Q: What does r2SCAN+rVV10 give for Rb2UGeTe4 [P2/m]?
A: The calculated minimum vertical gap between the valence and conduction bands is 0.73 eV and the calculated SOC-corrected band gap is 0.29 eV.

Q: What does HSE give for C10H5Ag2N3O4 [Cc]?
A: The calculated minimum vertical gap between the valence and conduction bands is 3.30 eV and the calculated SOC-corrected band gap is 3.23 eV.

Task: estimate the HSE result for CsRbLi4Sb2 [Pmm2].
Answer: calculated minimum vertical gap between the valence and conduction bands 1.37 eV, calculated SOC-corrected band gap 1.31 eV and calculated E_g^dir (with SOC) 1.31 eV

Q: What does HSE give for monoclinic Rb2LiPuBr6 [P2_1/c, no. 14]?
A: The calculated minimum vertical gap between the valence and conduction bands is 3.45 eV.

Task: estimate the r2SCAN+rVV10 result for monoclinic K2SrHfTe4 [P2/m, no. 10].
Answer: calculated minimum vertical gap between the valence and conduction bands 0.64 eV and calculated SOC-corrected band gap 0.47 eV

Q: What does HSE give for orthorhombic K5AsS4F2 [Amm2, no. 38]?
A: The calculated minimum vertical gap between the valence and conduction bands is 3.18 eV and the calculated SOC-corrected band gap is 3.18 eV.

Task: estimate the HSE result for wurtz-stannite Li2CdSiS4.
Answer: calculated minimum vertical gap between the valence and conduction bands 3.89 eV and calculated SOC-corrected band gap 3.87 eV
Experiment gives it a band gap of 3.76 eV (orthorhombic).

Q: What does HSE give for C12H14N2O10U [P-1]?
A: The calculated minimum vertical gap between the valence and conduction bands is 3.79 eV, the calculated SOC-corrected band gap is 3.57 eV and the calculated E_g^dir (with SOC) is 3.59 eV.

Q: What does HSE give for monoclinic C2H4K2N2O5 [P2_1/c, no. 14]?
A: The calculated minimum vertical gap between the valence and conduction bands is 4.52 eV and the calculated SOC-corrected band gap is 4.50 eV.

Q: What does HSE give for TlPdCl6 [C2/m]?
A: The calculated minimum vertical gap between the valence and conduction bands is 1.19 eV.

Q: What does HSE give for chalcopyrite cadmium germanium diarsenide?
A: The calculated minimum vertical gap between the valence and conduction bands is 0.52 eV, the calculated SOC-corrected band gap is 0.46 eV and the calculated E_g^dir (with SOC) is 0.46 eV.
When it is measured, the band gap is 0.53 eV (chalcopyrite, 298 K) and the band gap is 0.57 eV.

Task: estimate the HSE result for hexagonal Ca(SeH)I [P6_3mc, no. 186].
Answer: calculated minimum vertical gap between the valence and conduction bands 4.77 eV, calculated SOC-corrected band gap 4.26 eV and calculated E_g^dir (with SOC) 4.51 eV